DFT results

SevenNet-0+D3(BJ) (machine-learned potential) gives ScGaAl₂O₆ in Cm a volume per atom of 10.0 A^3/atom. DFT (PBE) gives a sheet of NbMoSe4 (+0.75% biaxial strain in its plane) an electronic DOS in a window of about ±0.2 eV centered on the Fermi energy of 0.610 states/eV per atom, an E(ε) − E(0) of 1.098 meV per atom and an average in-plane stress (tensile positive) of 0.848 N/m. GW (G₀W₀@PBEsol) predicts that Ba₂ZrTiO₆ in P4/mmm has a calculated E_g (direct) of 3.798 eV. DFT (PBEsol) predicts that HfSiO₄ in Cmmm (fixed GeSiO₄ cell) (remark: without LO-TO splitting) has a highest Γ-point phonon frequency of 1069 1/cm. In the lab, unstrained HfSiO4 (I41/amd) shows a highest zone-centre phonon of 1022 cm⁻¹ (powder, Raman spectroscopy).